Simulation summary

CdSiP₂ chalcopyrite, on the r2SCAN structure by GLLB-SC -> theoretical band gap 2.35 eV; vs experimental value: band gap 2.2 eV
KAg₂SbS₃ (P1̄, No. 2) by r2SCANh -> theoretical band gap 2.64 eV
calcite-type VBO₃ by revPBE -> theoretical band gap 0.00 eV
stephanite (Ag₅SbS₄) by revPBE+D3 -> theoretical band gap 0.62 eV; vs experimental value: band gap 1.62 eV (stephanite, powder, diffuse reflectance spectroscopy)
defect chalcopyrite HgIn2Te4 (I-4), on the r2SCAN+rVV10 structure by evGW0 -> theoretical band gap 1.52 eV; vs experimental value: band gap 0.86 eV (defect chalcopyrite (uncertain), 298 K)
HgSO₄ (Pmn2₁, No. 31) by HSE06 -> theoretical band gap 3.21 eV; vs experimental value: band gap 4.13 eV (298 K, UV-Vis-NIR transmittance)
P-phase NaNbO3 (Pbcm), on the r2SCAN structure by B3LYP -> theoretical band gap 4.23 eV; vs experimental value: band gap 3.3 eV (perovskite)
NaAsS₂ (P2₁/c, No. 14), on the r2SCAN structure by G0W0@r2SCAN, plus r2SCAN's shift by spin-orbit coupling -> theoretical band gap 2.52 eV; vs experimental value: band gap 2.23 eV
CsGdZnTe₃ (Cmcm, No. 63), on the r2SCAN+rVV10 structure by HLE17 -> theoretical band gap 0.57 eV; vs experimental value: band gap 2.12 eV (orthorhombic, approximate)
defect chalcopyrite HgIn₂Se₄, on the r2SCAN+rVV10 structure by G0W0@r2SCAN -> theoretical band gap 1.70 eV; vs experimental value: band gap 1.58 eV (experimental column of Table 2)
orthorhombic LaScO₃ (Pnma, No. 62), on the r2SCAN structure by HSE06 -> theoretical band gap 5.85 eV; vs experimental value: band gap 6.0 eV (onset of optical conductivity)
antifluorite K₂S, on the r2SCAN+rVV10 structure by QSGW with the vertex -> theoretical band gap 4.64 eV